First-principles data

Within PBEsol, TiKPI [R3m] is found to have a DOS near EF (about ±0.2 eV) of 0.562 states/eV per atom, a mean Fermi velocity ⟨vF⟩ of 1.101 10⁵ m/s, a spin polarization near the Fermi level of 92.38 % and a largest atomic spin magnetic moment of 0.775 Bohr magnetons.
GeSi3 [R3m] (+2.4% biaxial strain in the (0001) plane, other dimensions held) was studied in Tersoff (force field) (remark: without LO-TO splitting), where its highest optical phonon frequency at Γ equals 488 1/cm. Measurements on Si0.75Ge0.25 (diamond-type random alloy, Fd-3m) find a highest zone-centre phonon of 502 cm⁻¹ (film, 300 K, Raman scattering).
Within LDA+U, MoLiCsSe4 [F-43m] is found to have an electron band mass of 3.54 m_0.
Within LDA, SnGe2S3 [P3m1] (remark: doubtful: the gap is so narrow that the bands may be inverted) is found to have a hole effective mass (harmonic mean over directions) of 0.133 m_0.
ZnCdSSe [P3m1] (+3.6% uniaxial strain along [0001]) was studied in Stillinger-Weber (force field), where its cell volume per atom equals 24 A^3/atom.
ScTiLa2O6 [P4/mmm] was studied in PBEsol, where its DOS near EF (about ±0.2 eV) equals 0.429 states/eV per atom.
KLi2PS4 [I-42m] was studied in PBE, where its ΘD (elastic) equals 334.7 K.
Cr2F5 (dichromium pentafluoride) [C2/c] was studied in HSEsol, where its total magnetic moment per atom equals 1.0 μB per atom.
Sc3In2AlN6 [P3m1] was studied in CHGNet 0.3.0+D3(BJ) (machine-learned potential), where its cell volume per atom equals 11 A^3/atom.
TlI [Pm-3m] (on the lattice of CsI) was studied in PBE, where its relative permittivity εr (electronic contribution, averaged over directions) equals 5.130. Experimentally, unstrained TlI (Cmcm) has an electronic permittivity of 7.7 (square of refractive index, labelled sodium D line).
Ge2ZrTiO6 [P4mm] was studied in PBEsol, where its enthalpy of formation equals -2.3 eV per atom.
Within r2SCAN+D3(BJ), Li3Ge [Fm-3m] (on the lattice of Li3Pb) is found to have a bulk modulus B of 15 GPa.
AlGa3O6 [R3] (+1.5% biaxial strain in the (0001) plane) was studied in LDA, where its hole effective mass (harmonic mean over directions) equals 1.662 m_0.
Within PBE, LiNbO3-type magnesium metasilicate is found to have a ΘD (elastic) of 960.0 K. As measured, MgSiO3 (phase not stated) has a Debye temperature of 710 K.
MoWGeSi3 [Pm] was studied in PET-MAD-S 1.6 (machine-learned potential) (remark: without LO-TO splitting), where its highest optical phonon frequency at Γ equals 441 1/cm.
SnSi4C5 [R3m] was studied in PET-MAD-S 1.6 (machine-learned potential), where its softest optical mode frequency at q = 0 (negative if unstable) equals 102.9 1/cm.
FeTiLa2O6 [R-3] (+2% biaxial strain in the (0001) plane) was studied in SevenNet-l3i5 (machine-learned potential), where its total energy per atom referenced to zero strain equals 7.845 meV atom⁻¹ and its half-trace of the in-plane stress tensor (compression negative) equals 4.952 GPa.
Ta2NbCN2 [Cm] (Cm order with 44% unlike pairs) was studied in PBE, where its enthalpy of formation equals -0.9 eV per atom.
SnPtCdLi [F-43m] was studied in WC, where its cell volume per atom equals 17 A^3/atom.
Within PBEsol, GaAl4As5 [Cm] (-3% uniaxial strain along [001]) (remark: doubtful) is found to have an electron band mass of 0.31 m_0.
TiHfO2 [P-6] was studied in PBE, where its cell volume per atom equals 12 A^3/atom.
Within SevenNet-l3i5 (machine-learned potential), ScTaO4 (scandium orthotantalate) [Cmmm] is found to have a softest optical mode frequency at q = 0 (negative if unstable) of 14.34 1/cm.
rocksalt lead monotelluride was studied in LDA, where its cell volume per atom equals 33 A^3/atom. As measured, it has a volume of 33.36 Å³/atom (120 K, diffraction).
MgBe2As2 [P-3m1] was studied in PET-OMat-S (machine-learned potential) (remark: without LO-TO splitting), where its highest optical phonon frequency at Γ equals 450 1/cm.